First-principles data

compound; space group; system; functional; result; lab value
α-Fe2O3; -; (0001)-plane biaxial strain: +4.5%; r2SCAN; "lattice constant a 5.268 Å; lattice constant c 13.17 Å; density 5.026 g/cm³; mean distance to the nearest neighbour 1.962 Å; shortest distance from O to its first shell of neighbours 1.962 Å; longest distance from O to its first shell of neighbours 1.962 Å"; unstrained Fe2O3 (hematite, R-3c): a = 5.035 Å, density = 5200 kg/m³ (293 K)
AgAuTe4; P2/c, #13; -; r2SCAN; "lattice constant a 9.010 Å; lattice constant b 4.618 Å; lattice constant c 10.24 Å; density 7.661 g/cm³; mean distance to the nearest neighbour 2.711 Å; β of the conventional cell 124.0 °"; b = 4.478 Å (X-ray structure refinement, on the paper's own axes), density = 8.161 g/cm³ (sylvanite)
CoBa2HgO4; P4/mmm, #123; -; PBEsol; "lattice constant a 3.752 Å; lattice constant c 9.916 Å; density 7.117 g/cm³; mean distance to the nearest neighbour 2.148 Å; shortest distance from Co to its first shell of neighbours 1.876 Å; longest distance from Co to its first shell of neighbours 1.876 Å"; -
In2PAs; P3m1, #156; -; PBE; "lattice constant a 4.287 Å; lattice constant c 14.09 Å; density 4.969 g/cm³; mean distance to the nearest neighbour 2.616 Å"; -
CrSb2; Fdd2, #43; (010)-plane biaxial strain: +1.5%; PBE; "lattice constant a 12.23 Å; lattice constant b 13.72 Å; lattice constant c 6.743 Å; density 6.937 g/cm³; mean distance to the nearest neighbour 2.721 Å; shortest distance from Sb to its first shell of neighbours 2.721 Å"; unstrained CrSb2 (loellingite, Pnnm): density = 7.25 g/cm³ (80 K)
Sr2BN2Br; R-3m, #166; -; PBEsol; "lattice constant a 4.085 Å; lattice constant c 26.44 Å; density 3.832 g/cm³; mean distance to the nearest neighbour 2.048 Å"; "a = 4.117 Å (powder X-ray diffraction); Sr2BN2Br (trigonal): density = 3.77 g/cm³ (X-ray density)"
Pd3Co5Fe8; Cmm2, #35; (001)-plane biaxial strain: +1.5%; PBE; "lattice constant a 5.606 Å; lattice constant b 8.536 Å; lattice constant c 8.472 Å; density 8.689 g/cm³; mean distance to the nearest neighbour 2.448 Å; shortest distance from Fe to its first shell of neighbours 2.393 Å"; -
CuAsH4; Cmmm, #65; under an applied pressure of 4 GPa; rev-vdW-DF2; "lattice constant a 5.867 Å; lattice constant b 5.898 Å; lattice constant c 2.931 Å; density 4.666 g/cm³; mean distance to the nearest neighbour 1.781 Å; mean distance from the As site to its 6 nearest neighbours 1.891 Å"; -
CoMnZr2Se2; R3m, #160; -; PBE; "lattice constant a 4.160 Å; lattice constant c 20.20 Å; density 7.474 g/cm³; mean distance to the nearest neighbour 2.512 Å; shortest distance from Zr to its first shell of neighbours 2.479 Å; longest distance from Zr to its first shell of neighbours 2.910 Å"; -
Nb2LiNaO6; R3, #146; (0001)-plane biaxial strain: -0.8%; PBE; "lattice constant a 5.280 Å; lattice constant c 15.17 Å; density 4.240 g/cm³; mean distance to the nearest neighbour 1.964 Å; shortest distance from Li to its first shell of neighbours 2.188 Å; longest distance from Li to its first shell of neighbours 2.360 Å"; -
CdHgPtGd; F-43m, #216; ε_[111] = +0.8%, uniaxial; PBE; "lattice constant a 7.046 Å; density 12.64 g/cm³; mean distance to the nearest neighbour 3.040 Å; shortest distance from Pt to its first shell of neighbours 3.034 Å; longest distance from Pt to its first shell of neighbours 3.100 Å; mean transverse strain -0.313 %"; -
PbTiBa2O6; Amm2, #38; (001)-plane biaxial strain: -1.5%; r2SCAN; "lattice constant a 8.037 Å; lattice constant b 5.862 Å; lattice constant c 6.080 Å; density 7.255 g/cm³; mean distance to the nearest neighbour 2.124 Å; shortest distance from Ba to its first shell of neighbours 2.819 Å"; -